{"compound": "Fe2PtCo2NiGa2", "space_group": "P-4m2", "method": "AM05+SOC", "mean density of states in a window of roughly ±0.2 eV centred on EF [states/eV per atom]": 0.673, "highest spin moment of any atom [μ_B]": 2.704, "maximum on-site orbital magnetic moment (absolute value) [μ_B]": 0.068}
{"compound": "In7GaP2As6", "space_group": "Pmm2", "system": "-1% isotropic strain within the (001) plane", "method": "HSE06 hybrid DFT", "calculated minimum direct energy gap [eV]": 0.708}
{"compound": "CO2 (carbon dioxide)", "space_group": "P4_2/mnm", "system": "P41212 before optimization", "method": "MACE-MPA-0+D3(BJ) (machine-learned potential)", "relative total energy (P42/mnm phase taken as zero) [meV atom⁻¹]": 0.00}
{"compound": "La4GeP2Se", "space_group": "P2/m", "method": "PET-OMat-S (machine-learned potential)", "cell volume per atom [Å3/atom]": 29}
{"compound": "NiAs-type PtSn", "space_group": "P6_3/mmc", "method": "DFT (PBEsol)", "mean density of states in a window of roughly ±0.2 eV centred on EF [states/eV per atom]": 0.366, "Fermi velocity averaged over the Fermi surface [10⁵ m/s]": 9.674}
{"compound": "theta-Al2O3", "space_group": "C2/m", "system": "+3.6% uniaxial strain along [100]", "method": "BEEF-vdW", "electron band mass [mₑ]": 0.38}
{"compound": "Ni3Cd", "space_group": "I4/mmm", "system": "constrained to the Ni3Zn lattice", "method": "r2SCAN meta-GGA", "magnetic moment per atom [Bohr magnetons per atom]": 0.3}
{"compound": "AgCu2ZrSe4", "space_group": "I-42m", "method": "DFT (PBEsol)", "formation enthalpy [eV atom⁻¹]": -0.4}
{"compound": "Cd3ZnSSe3", "space_group": "P3m1", "system": "ε_[1-100] = -0.75%, uniaxial", "method": "DFT-LDA", "calculated bandgap [eV]": 0.5}
{"compound": "AuBGeS4", "space_group": "I-4", "method": "RPA@r²SCAN", "remark": "doubtful: it includes the strain energy of another functional's geometry", "formation enthalpy [eV atom⁻¹]": -0.4}
{"compound": "MgZnO2", "space_group": "P3m1", "system": "+3% uniaxial strain along [11-20]", "method": "DFT (PBEsol)", "cell volume per atom [Å3/atom]": 12}
{"compound": "chalcopyrite cadmium tin diphosphide", "system": "+1.8% [110]/[001] shear strain", "method": "HSE06 hybrid DFT", "calculated minimum direct energy gap [eV]": 1.177, "hole effective mass mh* harmonically averaged over directions [mₑ]": 0.186, "strain energy per atom [meV atom⁻¹]": 1.142, "shear stress [GPa]": 0.798, "measured": "unstrained CdSnP2 (I-42d): band gap 1.14 eV"}
{"compound": "γ′-tetracobalt nitride", "method": "DFT-LDA", "mean density of states in a window of roughly ±0.2 eV centred on EF [states/eV per atom]": 1.398, "near-EF spin polarization [%]": -70.82, "highest spin moment of any atom [μ_B]": 1.849, "E_MCA (positive: easy axis, negative: easy plane) [meV atom⁻¹]": 0.000, "magnetocrystalline anisotropy energy per unit volume (positive values favor an easy axis) [MJ/m³]": 0.000, "orbital moment of the most magnetic element [μ_B]": 0.072, "measured": "Co4N (Pm-3m): ordered moment 1.75 μB (film, for Co, 17 K, polarised neutron reflectivity at 0.5 T)"}
{"compound": "CrFe5Al2", "space_group": "I4/mmm", "system": "ε_[001] = -2.4%, uniaxial", "method": "DFT-LDA", "strain energy per atom [meV atom⁻¹]": 3.769, "uniaxial normal stress (compression negative) [GPa]": -4.963}
{"compound": "TaMo2S3Se3", "space_group": "Cm", "method": "mTASK", "mean density of states in a window of roughly ±0.2 eV centred on EF [states/eV per atom]": 0.262}
{"compound": "PrSeCl", "space_group": "P4/nmm", "method": "TASK", "magnetic moment per atom [Bohr magnetons per atom]": 0.7}
{"compound": "YNiS3", "space_group": "Pnma", "system": "-2% isotropic strain within the (001) plane", "method": "r2SCAN meta-GGA", "mean density of states in a window of roughly ±0.4 eV centred on EF [states/eV per atom]": 0.429}
{"compound": "La6UO12", "space_group": "R-3", "system": "+1% biaxial strain in the (0001) plane", "method": "HSE06 hybrid DFT", "calculated minimum direct energy gap [eV]": 3.749, "hole effective mass mh* harmonically averaged over directions [mₑ]": 3.134}
{"compound": "AgInSeTe", "space_group": "R3m", "system": "-1.2% isotropic strain within the (0001) plane", "method": "r2SCAN meta-GGA", "unit-cell edge length a [angstrom]": 4.429, "unit-cell parameter c [angstrom]": 21.85, "theoretical density [g/cm3]": 5.762, "⟨dNN⟩ [angstrom]": 2.706, "minimum first-shell coordination distance d_min of Te [angstrom]": 2.685, "longest Te–neighbour distance in the first coordination sphere [angstrom]": 2.735}
{"compound": "Si (elemental silicon)", "space_group": "Ia-3", "system": "ε_[001] = +3.6%, uniaxial", "method": "DFT (PBEsol)", "strain energy per atom [meV atom⁻¹]": 11.32, "uniaxial normal stress (compression negative) [GPa]": 5.468}
{"compound": "PbHgSe2", "space_group": "Pmc2_1", "method": "MACE-MPA-0 (machine-learned potential)", "formation enthalpy [eV atom⁻¹]": -0.3}
{"compound": "PdSiP2", "space_group": "Ima2", "method": "SG4", "cell volume per atom [Å3/atom]": 18}
{"compound": "Ta2SnS4Se2", "space_group": "P3m1", "system": "under biaxial strain of +2.4% in the (0001) plane, other dimensions fixed", "method": "rev-vdW-DF2", "mean density of states in a window of roughly ±0.2 eV centred on EF [states/eV per atom]": 0.776, "strain energy per atom [meV atom⁻¹]": 10.53, "⟨σ∥⟩ (tension positive) [GPa]": 2.850}
{"compound": "NdNi4Sn", "space_group": "Cmmm", "method": "SevenNet-l3i5 (machine-learned potential)", "remark": "without LO-TO splitting", "top zone-centre optical mode [cm⁻¹]": 280}
{"compound": "NaAlSe2", "space_group": "I-42d", "method": "HSE06 hybrid DFT", "electron band mass [mₑ]": 0.23}
{"compound": "PbZrSi2O7", "space_group": "C2", "method": "r2SCAN meta-GGA", "formation enthalpy [eV atom⁻¹]": -2.9}
{"compound": "Ag2CuAsTe4", "space_group": "I-4", "method": "r2SCAN meta-GGA", "theoretical density [g/cm3]": 6.040, "⟨dNN⟩ [angstrom]": 2.614, "unit-cell edge length a [angstrom]": 6.323, "unit-cell parameter c [angstrom]": 11.89, "mean As-site bond distance (CN = 4) [angstrom]": 2.659}
{"compound": "LiAg6Al", "space_group": "P4/mmm", "method": "SevenNet-l3i5 (machine-learned potential)", "remark": "without LO-TO splitting", "top zone-centre optical mode [cm⁻¹]": 321}
{"compound": "HfZrTiPtS8", "space_group": "P2/m", "method": "SCAN", "hole effective mass mh* harmonically averaged over directions [mₑ]": 0.439, "median optical transition energy [eV]": 3.492}
{"compound": "PtTeO", "space_group": "P4/nmm", "system": "constrained to the NiTeO lattice", "method": "OFR2", "mean density of states in a window of roughly ±0.4 eV centred on EF [states/eV per atom]": 0.504}
{"compound": "BaIrO2", "space_group": "Cmcm", "system": "-1% isotropic strain within the (010) plane", "method": "PET-OMAD-S (machine-learned potential)", "strain energy per atom [meV atom⁻¹]": 1.478, "⟨σ∥⟩ (tension positive) [GPa]": -1.478}
{"compound": "Pb3Cd2S5", "space_group": "I4/mmm", "method": "HSE06 hybrid DFT", "remark": "doubtful", "electron band mass [mₑ]": 0.27}